formula & space group & case & method & remark & result & observed \\
\hline
Al3In2GaSe6 & - & sheet & DFT (r2SCAN) & - & enthalpy of mixing from the two-dimensional end members In$_5$GaSe$_6$ and Al$_5$GaSe$_6$ of the same structure type -14.17 meV atom⁻¹ & - \\
tetragonal Ga$_4$Ti$_2$Y & No. 139 & - & DFT (r2SCAN) & - & unit cell dimension a 6.715 Å; unit cell dimension c 5.453 Å & a = 6.712, c = 5.484 Å (diffraction) \\
6H-ZnS(10$\bar{1}$0) surface & - & 10.8 Å film & revPBE+D3 & - & specific surface energy 1.19 J/m2 & - \\
CuSn4 & Ccce & (110) surface, 8.5 Å film & DFT (PBEsol) & doubtful: it includes the strain energy of another functional's geometry & specific surface energy 0.61 J/m2 & - \\
monoclinic Al$_3$GaPSb$_2$As & No. 6 & Sn-on-Sb substitution (SnSb) (next to 4 Al), 1 in 8 & DFT (r2SCAN) & - & ΔE$_{sub}$ 1.41 eV & - \\
Y2AlSi2 & C2/m & - & DFT (PBEsol) & - & DOS near E$_F$ (about ±0.4 eV) 0.432 states/eV per atom & - \\
4H-PbI$_2$ & - & sheet, 1 layer & HSE06@PBE & - & theoretical minimum direct band gap 3.598 eV & PbI2 (P63mc): optical gap = 2.58 eV (nanostructure, 3 layers, 3 nm, 4 K, exciton photoluminescence peak wavelength) \\
monoclinic CaCH$_2$O$_3$Cl & No. 12 & La-on-Ca substitution (LaCa), 1 in 4 & DFT (r2SCAN) & doubtful & ΔE$_{sub}$ -0.19 eV & - \\
PtSeTe & P3m1 & (11-20) surface, 9.8 Å film & DFT (PBE) & - & E$_{vac}$ − E$_F$ 4.96 eV & - \\
trigonal ZnMgO$_2$(11$\bar{2}$0) surface & No. 156 & 6.5 Å film & DFT (PBEsol) & - & electron affinity 3.59 eV & - \\
triclinic GeSi$_5$ & No. 2 & Sn-on-Ge substitution (SnGe), 1 in 4 & SCAN & doubtful: it includes the strain energy of another functional's geometry & ΔE$_{sub}$ 0.67 eV & - \\
gamma-AlLiO$_2$(001) surface & - & 4.7 Å film & DFT (PBE) & - & average distance from each atom to its closest neighbor 1.739 Å; extent of the slab's atomic coordinates along the surface normal 3.352 Å; minimum interatomic distance 1.675 Å & - \\
orthorhombic AlCuTa$_2$(110) surface & No. 47 & 4.6 Å film & DFT (PBEsol) & - & average distance from each atom to its closest neighbor 2.653 Å; extent of the slab's atomic coordinates along the surface normal 3.265 Å; minimum interatomic distance 2.612 Å & - \\
B1 PbTe & - & neutral vacancy on the Te sublattice (VTe), 32-atom cell, Te-rich & DFT (PBE) & doubtful: it includes the strain energy of another functional's geometry & formation enthalpy 1.78 eV & - \\
tetragonal In$_2$Te$_5$(100) surface & No. 87 & 8.0 Å film & PBE+D3(BJ) & doubtful: it includes the strain energy of another functional's geometry & specific surface energy 0.43 J/m2 & - \\
tetragonal SnS$_2$(110) surface & No. 122 & 13.6 Å film & DFT (r2SCAN) & - & electron affinity 4.86 eV & SnS2 (P-3m1): electron affinity = 4.16 eV (single crystal, 300 K, slight surface contamination, possible band bending, XPS and IPES) \\
hexagonal W$_3$NbSe$_8$ & No. 187 & As-on-Se substitution (AsSe) (site 2 of 4), 1 in 24 & DFT (r2SCAN) & doubtful: it includes the strain energy of another functional's geometry & ΔE$_{sub}$ 1.58 eV & - \\
HfZrBr8 & P2 & - & PBE0 & - & theoretical bandgap energy 4.62 eV & - \\
inverse Heusler RuMn$_2$Si & - & - & DFT (PBEsol) & doubtful & net spin moment 0.50 Bohr magnetons per atom & - \\
monoclinic ZnPdSr$_2$Si$_6$ & No. 8 & - & PET-OMat-S (machine-learned potential) & - & atomic volume 19.2 Å³/atom & - \\
monoclinic W$_2$NbCN$_2$(100) surface & No. 5 & 12.1 Å film & DFT (r2SCAN) & - & specific surface energy 3.18 J/m2 & - \\
hexagonal Mn$_4$NbTi & No. 186 & - & PET-OMat-S (machine-learned potential) & - & formation energy from the elements -0.26 eV/atom & - \\
cubic GaIn$_3$P$_4$ & No. 215 & - & PET-MAD-S 1.6 (machine-learned potential) & - & formation energy from the elements -0.39 eV/atom & - \\
cubic OsZr(110) surface & No. 221 & 13.9 Å film & DFT (r2SCAN) & - & specific surface energy 2.54 J/m2 & - \\